With DFT-PBEsol, we obtain for V2CN [P3m1] (on the lattice of Nb2CN) a mean nearest-neighbour distance of 2.031 Å and a mean distance d_avg of the 4 nearest atoms from the V site of 2.058 Å.
With GW (G0W0@PBE), we obtain for MgZn2O3 [I-4m2] a calculated lowest direct band-gap energy E_dir of 2.968 eV. Measurements on MgZn2O3 (alloy, P63mc) find a band gap of 3.99 eV (film, optical transmission).
With DFT-PBEsol, we obtain for B2PSb [R3m] (+3% uniaxial strain along [0001]) a mean transverse strain ε_trans of -0.333 %.
Calculations on Al2PN [R3m] with DFT-PBEsol yield a C44 of 41.55 GPa, a ν_VRH of 0.301, an empirical Vickers hardness estimate of 7.752 GPa, a polycrystalline longitudinal sound velocity of 8.104 km/s, a polycrystalline transverse sound velocity of 4.326 km/s and a Debye temperature (elastic) of 583.7 K.
Calculations on cubic rhenium trioxide (at 15 GPa) with DFT-PBEsol yield a lowest zone-centre optic mode frequency (negative when imaginary) of 359.6 1/cm.
With DFT-PBEsol, we obtain for HfGeO4 [I41md] a total (electronic + ionic) dielectric constant of 36.
With PET-MAD-S 1.6 (machine-learned potential), we obtain for ZrTa2C3 [P-3m1] a volume of 12 Å³/atom.
Calculations on rock-salt PbSe [Fm-3m] with hybrid DFT (HSE06) yield a calculated bandgap of 0.7 eV. As measured, PbSe (Fm-3m) has a band gap of 0.27 eV (approximate).
Calculations on Ni3Pd [P63/mmc] with PET-OMat-S (machine-learned potential) yield a C44 of 44.16 GPa, a ν_VRH of 0.355, a polycrystalline longitudinal sound velocity of 5.230 km/s, a polycrystalline transverse sound velocity of 2.481 km/s and a Debye temperature (elastic) of 362.7 K.
With DFT (LDA), we obtain for NbRuSb half-Heusler (remark: without LO-TO splitting) a highest Γ-point phonon frequency of 237 1/cm.
With DFT-PBE, we obtain for CuAl2-type AgIn2 (at 2 GPa) a calculated bandgap of 0.0 eV. In experiments on AgIn2 (C16, I4/mcm) at ambient pressure, the band gap is 0 eV (a metal, no gap).
With PET-MAD-S 1.6 (machine-learned potential), we obtain for rock-salt CdS [Fm-3m] a volume of 20 Å³/atom. Experimentally, CdS (F-43m) has a volume of 24.81 Å³/atom (diffraction).
Calculations on w-aluminum nitride (+2% biaxial strain in the (0001) plane) with DFT-PBEsol yield a lowest zone-centre optic mode frequency (negative when imaginary) of 241.1 1/cm, an average lattice thermal conductivity at 300 K of 253.0 W m-1 K-1, a lattice contribution to the thermal conductivity normal to the c axis at 300 K of 257.7 W m-1 K-1, a c-axis lattice thermal conductivity at 300 K of 243.7 W m-1 K-1 and an average lattice thermal conductivity of the isotopically pure crystal at 300 K of 253.3 W m-1 K-1. Experiment gives unstrained AlN (P63mc) a thermal conductivity of 260 W/(m K) (substrate ceramic) and a thermal conductivity of 180 W/(m K) (ceramic, sintered). Experiment gives unstrained AlN (wurtzite, P63mc) a thermal conductivity of 2.85 W/(cm K) (300 K, highest measured value).
Calculations on LiIrGa2 [Fm-3m] (at 6 GPa) with DFT-PBEsol yield a C44 of 99.84 GPa and a ν_VRH of 0.373.
With DFT (r2SCAN), we obtain for CsCl-type ruthenium aluminide (-1.6% uniaxial strain along [110]) a density of states within about 0.2 eV of the Fermi energy of 0.737 states/eV per atom, an average band velocity magnitude at EF of 5.897 10⁵ m/s, a direction-averaged Drude plasma frequency of 8.098 eV, a (ρλ)_avg over directions of 5.516 10⁻¹⁶ Ω m², an energy difference ΔE with respect to the unstrained lattice of 3.459 meV per atom and a stress along the uniaxial loading direction (positive for tension) of -5.248 GPa.
With r2SCAN+D4, we obtain for CaAl2Si2-type BaMg2As2 a calculated bandgap of 1.4 eV.
Calculations on In3P2As [I-4m2] with PET-OMAD-S (machine-learned potential) yield a volume of 26 Å³/atom.
Calculations on ScB2C2 [P4/mbm] with DFT-PBEsol (remark: without LO-TO splitting) yield a highest Γ-point phonon frequency of 1421 1/cm.
Calculations on B3N2As [I-4m2] with HSE06@PBE yield a calculated bandgap of 1.5 eV.
With DFT-PBEsol, we obtain for NbRuPtIr [P4mm] a calculated bandgap of 0.0 eV.
With DFT-PBEsol, we obtain for wurtzite zinc(II) oxide [P63mc] (+1.2% biaxial strain in the (0001) plane) an εzz (z normal to the (0001) plane) of -1.260 %.
Calculations on antifluorite sodium sulphide (at 6 GPa) with DFT-PBEsol yield a bulk modulus K of 54 GPa. In the lab, Na2S (antifluorite, Fm-3m) at ambient pressure shows a bulk modulus of 49.4 GPa (isothermal, literature value used as model input).
Calculations on CoNiSi4 [P4/mmm] with GFN1-xTB (tight binding) yield a volume of 14 Å³/atom.
With DFT-PBE, we obtain for NiAs-type PtSb [P63/mmc] a volume of 21 Å³/atom. In the lab, it shows a volume of 20.20 Å³/atom (diffraction).
With GW (G0W0@PBE), we obtain for hexagonal lanthana [P-3m1] (+1% uniaxial strain along [11-20]) a calculated bandgap of 5.4 eV. Experimentally, unstrained La2O3 (P-3m1) has a band gap of 5.5 eV (optical edge).
With DFT-PBEsol, we obtain for c-boron arsenide (+0.8% biaxial strain in the (111) plane) a ν_VRH of 0.138, a polycrystalline longitudinal sound velocity of 7.624 km/s, a polycrystalline transverse sound velocity of 4.941 km/s and a Debye temperature (elastic) of 673.7 K. As measured, unstrained BAs (cubic, F-43m) has a Poisson's ratio of 0.22. As measured, unstrained BAs (zincblende, F-43m) has a Debye temperature of 800 K.
Calculations on cubic zinc(II) selenide (-1% uniaxial strain along [001]) with DFT (LDA) yield an electron effective mass m* of 0.08 m_0. As measured, unstrained ZnSe (F-43m) has an electron mass of 0.13 m_e.
Calculations on hexagonal magnesium diboride with DFT (r2SCAN) yield a formation enthalpy of -0.2 eV/atom. Measurements on MgB2 (P6/mmm) find a formation enthalpy of -55.66 kJ/mol (calorimetry).
With DFT (r2SCAN), we obtain for IrAl3 [P63/mmc] (-4.5% biaxial strain in the (0001) plane) a density of states within about 0.2 eV of the Fermi energy of 0.199 states/eV per atom, an energy difference ΔE with respect to the unstrained lattice of 98.22 meV per atom and a ⟨σ∥⟩ (tension positive) of -25.20 GPa.
With RPBE, we obtain for α-germanium monotelluride [R3m] (+3% biaxial strain in the (11-20) plane, other dimensions held) an energy difference ΔE with respect to the unstrained lattice of 8.792 meV per atom and a ⟨σ∥⟩ (tension positive) of 1.486 GPa.
Calculations on ordered BeTe0.25Se0.75 [P-43m] with DFT-PBEsol yield a Hill shear modulus of 49.43 GPa, a modulus of elasticity (Hill average) of 121.1 GPa, a highest phonon frequency at q = 0 for the cell used in the calculation of 615.1 1/cm, an energy relative to the composition-weighted average of BeTe and BeSe in their F-43m forms of 30.34 meV per atom, a ν_VRH of 0.225 and a polycrystalline longitudinal sound velocity of 5.519 km/s.
With DFT-PBE, we obtain for zinc-blende ZnS [F-43m] (-1% biaxial strain in the (001) plane) a calculated lowest direct band-gap energy E_dir of 2.029 eV. Experiment gives unstrained ZnS (sphalerite, F-43m) a band gap of 3.54 eV (298 K).